cadmium sulfide (space group P6₃/mmc) by GGA-PBE → unit cell dimension a 3.883 Å, lattice parameter c 6.488 Å, D_calc 5.664 g/cm^3, mean nearest-neighbor separation 2.767 Å, minimum atomic pair distance r_min 2.767 Å; vs measured: CdS (hexagonal, P63mc): density 4.826 g/cm³ (single crystal, 298 K)
InGa₄AlP₆ (space group R3) by r²SCAN → unit cell dimension a 6.753 Å, lattice parameter c 19.28 Å
bismuth oxyselenide (space group I4/mmm) by r²SCAN → unit cell dimension a 3.896 Å, lattice parameter c 12.29 Å, D_calc 9.414 g/cm^3, mean nearest-neighbor separation 2.516 Å, average bond length from Se to its 20 closest atoms 3.553 Å; vs measured: a = 3.891, c = 12.21 Å (quoted from Boller 1973)
LaBi2 (space group Cmce) by GGA-PBEsol → unit cell dimension a 6.554 Å, lattice parameter b 6.454 Å, lattice parameter c 18.05 Å, D_calc 9.690 g/cm^3, mean nearest-neighbor separation 3.194 Å, minimum atomic pair distance r_min 3.086 Å
Si₃CGe₂ (space group P3m1) by r²SCAN → unit cell dimension a 3.635 Å, lattice parameter c 18.31 Å
ordered Mg₀.₅Cd₀.₅F₂ (space group Cmmm), substitutional O impurity at the F site (OF) (4-fold site), biaxial ε_∥ = +1.5% on (010) ≡ {110}_tet, 6.25% O by GGA-PBEsol → unit cell dimension a 6.948 Å, lattice parameter b 7.060 Å, lattice parameter c 3.290 Å, mean dopant–neighbour distance over the 4 closest atoms 2.247 Å, atomic volume change ΔΩ/Ω_0 0.171 %
monoclinic CNTh (space group No. 12), Ba atom occupying a Th lattice site, on 1 of 8 sublattice sites by r²SCAN → unit cell dimension a 6.960 Å, lattice parameter b 4.019 Å, lattice parameter c 7.515 Å, mean dopant–neighbour distance over the 4 closest atoms 2.707 Å, atomic volume change ΔΩ/Ω_0 3.661 %
SiSn (space group P1) by GGA-PBEsol → unit cell dimension a 4.199 Å, lattice parameter b 7.368 Å, lattice parameter c 11.20 Å
CsReN2F2 (space group C2/c) by GGA-PBEsol → unit cell dimension a 9.231 Å, lattice parameter b 7.979 Å, lattice parameter c 6.511 Å, D_calc 5.687 g/cm^3, mean nearest-neighbor separation 2.013 Å, β (conventional cell) 110.3 °
TiAu₄ (space group C2/m), substitutional Ag impurity at the Au site (AgAu), 1 out of 24 by GGA-PBEsol → unit cell dimension a 9.116 Å, lattice parameter b 3.957 Å, lattice parameter c 6.455 Å, mean dopant–neighbour distance over the 12 closest atoms 2.860 Å, atomic volume change ΔΩ/Ω_0 -0.060 %
MnCoSb₄ (space group P2/m), substitutional Cu impurity at the Co site (CuCo), 1 out of 4 by GGA-PBE → unit cell dimension a 5.736 Å, lattice parameter b 3.434 Å, lattice parameter c 6.576 Å, mean dopant–neighbour distance over the 6 closest atoms 2.674 Å, atomic volume change ΔΩ/Ω_0 1.345 %
tin disulfide (space group Fd3̄m) by GGA-PBE → unit cell dimension a 10.54 Å, D_calc 4.144 g/cm^3, mean nearest-neighbor separation 2.602 Å, minimum atomic pair distance r_min 2.602 Å; vs measured: SnS2 (hexagonal, P-3m1): density 4.5 g/cm³
YScAlN₃ (space group Imm2) by GGA-PBE → unit cell dimension a 3.165 Å, lattice parameter b 4.669 Å, lattice parameter c 9.512 Å, D_calc 4.793 g/cm^3, mean nearest-neighbor separation 2.169 Å, average bond length from Y to its 6 closest atoms 2.342 Å
ordered Ge₀.₁Si₀.₉ (space group R3m), substitutional P impurity at the Si site (PSi) (site 4 of 9), 1 out of 27 by GGA-PBE → unit cell dimension a 3.876 Å, lattice parameter c 47.39 Å, mean dopant–neighbour distance over the 4 closest atoms 2.356 Å, atomic volume change ΔΩ/Ω_0 -0.854 %
nickel antimony sulfide (space group P2₁3) by r²SCAN → unit cell dimension a 5.930 Å; vs measured: a = 5.899 Å (ullmannite, single crystal, natural mineral, Salchendorf, Siegen)
Mg6SiGe2 (space group Immm) by GGA-PBEsol → unit cell dimension a 4.491 Å, lattice parameter b 6.345 Å, lattice parameter c 13.46 Å, D_calc 2.763 g/cm^3, mean nearest-neighbor separation 2.743 Å, average bond length from Ge to its 8 closest atoms 2.752 Å
TaW₃S₇Se (space group P3m1) by PBE+D3(BJ) → unit cell dimension a 3.205 Å, lattice parameter c 24.30 Å
ordered In₀.₈Ga₀.₂As (space group Cm), substitutional Ge impurity at the As site (GeAs) (site 1 of 5), 1 out of 15 by r²SCAN → unit cell dimension a 7.378 Å, lattice parameter b 4.265 Å, lattice parameter c 17.57 Å, mean dopant–neighbour distance over the 4 closest atoms 2.596 Å, atomic volume change ΔΩ/Ω_0 0.045 %
Ge₂Si₅ (space group Imma) by GGA-PBE → unit cell dimension a 3.921 Å, lattice parameter b 27.45 Å, lattice parameter c 5.539 Å
In₃Sn (space group Cmmm), substitutional Cd impurity at the In site (CdIn) (next to 10 In and 2 Sn), 1 out of 24 by GGA-PBE → unit cell dimension a 6.947 Å, lattice parameter b 8.803 Å, lattice parameter c 3.593 Å, mean dopant–neighbour distance over the 12 closest atoms 3.364 Å, atomic volume change ΔΩ/Ω_0 -0.396 %
Mn3Ge (space group P63/mmc) by GGA-PBEsol → unit cell dimension a 5.086 Å, lattice parameter c 4.106 Å, D_calc 8.573 g/cm^3, mean nearest-neighbor separation 2.478 Å, minimum atomic pair distance r_min 2.456 Å; vs measured: a = 5.36, c = 4.32 Å (hexagonal DO19)
aluminum fluoride (space group Cmcm) by GGA-PBE → unit cell dimension a 7.058 Å, lattice parameter b 12.22 Å, lattice parameter c 7.292 Å; vs measured: a = 6.931, b = 12.002, c = 7.134 Å (diffraction, on the paper's own axes)
ordered AlP₀.₂₅As₀.₅Sb₀.₂₅ (space group R3m) by GGA-PBEsol → unit cell dimension a 4.062 Å, lattice parameter c 39.92 Å
NiAs-type nickel(II) telluride (space group P6₃/mmc), biaxially strained by +0.5% in the (0001) plane by GGA-PBEsol → unit cell dimension a 3.993 Å, lattice parameter c 5.150 Å; vs measured: unstrained NiTe (NiAs type, P63/mmc): a = 3.964 Å (X-ray powder diffraction)